Simulation summary

At the DFT (r2SCAN) level, the (0001) surface of KZn2(BO3)F2 in R32 shows an E<sub>vac</sub> − E<sub>VBM</sub> of 6.0 eV.
According to DFT (r2SCAN), HfTiN in P3m1 (remark: the magnetic order is undecided) has a maximum local magnetic moment of 0.10 Bohr magnetons, a magnetization of 0.07 T, a magnitude of the spin polarization at the Fermi level of 20 % and a min(E<sub>non</sub>-FM) − E<sub>FM</sub> of 0.0 meV per magnetic atom.
According to DFT (r2SCAN), Zr3Ta3N in Fd-3m has a mass density of 10.97 g/cm^3, a formation energy ΔE<sub>cp</sub> relative to the most competing phases of 85 meV per atom, a cohesive energy (E<sub>coh</sub>) of 7.04 eV/atom and a DOS at the Fermi level of 0.96 per eV per atom.
At the r2SCAN+U level, Zn<sub>2</sub>Ti<sub>3</sub>O<sub>8</sub> in P6<sub>3</sub>mc shows a κ<sub>L</sub> along a at 300 K (BTE, r2SCAN+U) of 4.40 W m⁻¹ K⁻¹, a lattice thermal conductivity along the b axis at 300 K (BTE, r2SCAN+U) of 4.40 W m⁻¹ K⁻¹, a c-axis lattice thermal conductivity at 300 K from the Boltzmann transport equation with r2SCAN+U of 3.08 W m⁻¹ K⁻¹, a largest eigenvalue of κ<sub>lat</sub> (r2SCAN+U, phonon BTE, T = 300 K) of 4.40 W m⁻¹ K⁻¹, a MFP above which phonons contribute half of κ<sub>L</sub> at 300 K from the Boltzmann transport equation with r²SCAN+U of 22.5 nm and an average lattice thermal conductivity of the isotopically pure crystal at 300 K (BTE, r2SCAN+U) of 4.00 W m⁻¹ K⁻¹.
According to DFT (r2SCAN), CaDyScSe<sub>4</sub> in P2/m has a G of 32 GPa and an E of 79 GPa.
According to DFT (r2SCAN), Y<sub>10</sub>Ga<sub>3</sub>Bi<sub>3</sub> in P-62m has a mass density of 6.43 g/cm^3, a formation energy ΔE<sub>cp</sub> relative to the most competing phases of 18 meV per atom, a cohesive energy (E<sub>coh</sub>) of 4.29 eV/atom and a DOS at the Fermi level of 0.46 per eV per atom.
According to Boltzmann equation in r2SCAN+rVV10, YWN<sub>2</sub> in Pnma (remark: without scattering by electrons; metallic, and in good metals electrons carry most of the heat; the lattice part leaves out scattering by electrons, so may be too high) has a ratio of largest to smallest principal lattice thermal conductivity at 300 K from the phonon Boltzmann equation at the r²SCAN level of 2.01, a κ<sub>lat</sub> along the lowest-conductivity axis (T = 300 K, BTE, r²SCAN) of 18.70 W m⁻¹ K⁻¹, a directionally averaged lattice thermal conductivity κ<sub>L</sub> at 300 K from the r2SCAN phonon BTE of 25.27 W m⁻¹ K⁻¹ and an average lattice thermal conductivity at 300 K for a grain size of 20 nm (r2SCAN+rVV10) of 7.34 W m⁻¹ K⁻¹.
At the DFT (r2SCAN) level, Ba2As2O7 in P-1 shows an E<sub>f</sub> of -2.3 eV/atom.
According to r2SCAN, for the best-conducting or the mean polarisation, CaYSi2 in Amm2 (remark: above a zero of ε1 at 1.40 eV that is too damped to count) has a lowest plasmon energy ħω_p (highest-conductivity or averaged polarization) of 14.08 eV.
At the DFT (r2SCAN) level, Zr<sub>2</sub>Mo<sub>2</sub>C<sub>3</sub> in C2/m (spin-orbit: if heavy) shows a logarithmic moment ω<sub>log</sub> of the Eliashberg spectral function at the r2SCAN level, after any spin-orbit correction of 27.9 meV, a London penetration depth λ<sub>L</sub> in the clean limit of 60 nm, a clean-limit coherence length (r2SCAN, with any SOC correction) of 210 nm, a r2SCAN Fermi-surface spread of the superconducting gap Δ<sub>k</sub>, including any spin-orbit correction of 38 % and an electron–phonon coupling constant times mean square phonon energy (r2SCAN, including any spin–orbit correction) of 834 meV².
According to isotropic Eliashberg theory in r2SCAN, Ba<sub>2</sub>CuAg in R3m has a r2SCAN-based critical temperature within the isotropic Migdal–Eliashberg formalism of 0.0 K.
At the DFT (r2SCAN) level, Sr<sub>4</sub>Zn in I4/mmm shows an E<sub>f</sub> of -0.1 eV/atom.
At the hybrid DFT (HSE06) level, CdAl4As4Se in R3m shows a theoretical band gap of 2.2 eV.
At the r2SCAN+U level, Tm<sub>2</sub>CuO<sub>4</sub> in P2<sub>1</sub>/c shows a compression modulus of 170 GPa.
According to the bands' velocities (r2SCAN, with PBEsol's spin-orbit correction), YPt<sub>3</sub>Ge in P4mm has a ħω_p (r²SCAN) of 4.49 eV.
At the r2SCAN+rVV10 level, Zr2Se3S3 in Pm shows a static dielectric constant ε<sub>0</sub> of 11.
According to AMSET without the carriers' screening of phonons (r2SCAN's bands fitted to HSE06's, with spin-orbit coupling), Cu<sub>2</sub>BeGeSe<sub>4</sub> in I-4 (temperature: 600, bands: hse06, carriers: electrons, doping: 19) has a thermoelectric power from AMSET for 10¹⁹ electrons/cm³ at 600 K of -319 μV K⁻¹.
According to DFT (r2SCAN), SrMg<sub>4</sub>Sn<sub>2</sub> in P4<sub>2</sub>/mnm has a magnetic moment of 0.0 μB per atom.
At the hybrid DFT (HSE06) level, Mg<sub>2</sub>HgZnS<sub>4</sub> in I-42m shows a cell volume per atom of 23 Å³ per atom.
At the AMSET without the carriers' screening of phonons (r2SCAN's bands fitted to HSE06's, with spin-orbit coupling) level, Cu2BeSnS4 in I-4 (temperature: 600, bands: hse06, carriers: holes, doping: 19) shows an AMSET-predicted Seebeck coefficient α at n<sub>h</sub> = 10¹⁹ cm⁻³ and T = 600 K of 504 μV K⁻¹, a maximum p-type power factor at 600 K from AMSET of 27.7 μW/(cm K²), a peak thermoelectric power factor (PF) for holes along the most favorable axis calculated with AMSET at 600 K of 30.4 μW/(cm K²), an AMSET p-type PF_best/PF_worst at 600 K and the optimal doping for the best axis of 1.2 and a peak p-type ZT at 600 K with an assumed lattice thermal conductivity of 0.99.
According to DFT (r2SCAN), YSi2 in Cmmm has a cell volume per atom of 20 Å³ per atom. When YSi2 (P6/mmm) is measured, the volume is 17.71 Å³/atom (diffraction).
At the hybrid DFT (HSE06) level, K<sub>3</sub>Ca<sub>2</sub>BiO<sub>6</sub> in C2/m shows a theoretical band gap of 3.3 eV.
According to DFT-PBEsol, Nb4CoGe in P4/mcc has a magnetic moment of 0.0 μB per atom.
At the hybrid DFT (HSE06) level, Ca<sub>2</sub>FePdO<sub>6</sub> in P2<sub>1</sub>/c shows a magnetic moment of 0.0 μB per atom.